First-principles data

At the DFT-PBE level, alpha-zirconium (P6_3/mmc) (uniaxial strain ε = -0.5% along [0001]) (remark: without LO-TO splitting) shows an ω_max(Γ) of 149 cm-1.

According to DFT (LDA), HfZr2TiN4 (Cccm) has a density of states within about 0.4 eV of the Fermi energy of 0.352 states/eV per atom.

At the GW (G₀W₀@PBE) level, HZO (HfZrO4) (P-4m2) shows a calculated E_gap of 5.91 eV.

According to DFT (LDA), ScGaAl2N4 (Pm) (under biaxial strain of -0.8% in the (001) plane) has a calculated smallest direct gap of 3.341 eV.

According to DFT-PBE, RbCsGeF6 (P3m1) (remark: doubtful) has a cell parameter along the c axis of 5.272 Å.

According to DFT-r2SCAN, HfMoZrNbO8 (P2) has a magnetic moment per atom of 0.25 Bohr magnetons per atom.

At the DFT (LDA) level, Al2B3N4P (Cm) (external pressure of 1.5 GPa) shows a cell volume per atom of 10.5 A^3/atom.

At the DFT-PBEsol level, zinc sulfide (ZnS) (P3m1) shows a calculated E_gap of 2.10 eV. When ZnS (zincblende, F-43m) is measured, the band gap is 3.68 eV (300 K).

At the revTPSS level, platinum silicide (PtSi) (F-43m) shows a cell volume per atom of 19.4 A^3/atom. In the lab, PtSi (Pnma) shows a volume of 14.95 Å³/atom (diffraction).

At the rev-vdW-DF2 level, MoReSn2S8 (Pmm2) (uniaxial strain ε = +0.5% along [001]) shows a cell parameter a of 3.315 Å, a unit-cell edge length b of 11.94 Å, a cell parameter along the c axis of 6.298 Å, a theoretical density of 5.168 g cm⁻³, an average nearest-neighbor distance of 2.445 Å and a shortest Re–neighbor distance in the first coordination shell of 2.388 Å.

At the revTPSS level, yttrium chromite (YCrO3) (Pnma) (remark: not the ground state) shows a hole effective mass (harmonic mean over directions) of 2.383 m_e and a maximum atom-resolved spin moment of 2.764 μ_B. Experimentally, it has an ordered moment of 2.45 μB (for Cr, at 12 K, by neutron diffraction, on a powder).

According to PET-OMat-S (machine-learned potential), silver indium sulfide (AgInS2) (R-3m) has a ΔHf of -0.36 eV/atom.

According to DFT (LDA), GaAlO3 (Pm-3m) has a density of states within about 0.2 eV of the Fermi energy of 0.404 states/eV per atom, a Voigt–Reuss–Hill shear modulus of 76.18 GPa, a VRH-averaged elastic modulus E of 201.5 GPa, an elastic constant C11 of 300.9 GPa, an elastic constant C12 of 133.6 GPa and an elastic constant C44 of 71.56 GPa.

According to PET-OMAD-S (machine-learned potential), magnesium germanium nitride (MgGeN2) (R3m) (external pressure of 5 GPa) has a min. optical phonon freq. at Γ (imag. as negative) of 134.8 cm-1.

According to DFT-PBE, Ga4C (R-3m) ((0001) biaxial strain, ε∥ = +1%, ε⊥ = 0) has a calculated E_gap of 0.00 eV.

According to SevenNet-l3i5 (machine-learned potential), Hf3SnO8 (Pmm2) has a cell volume per atom of 11.5 A^3/atom.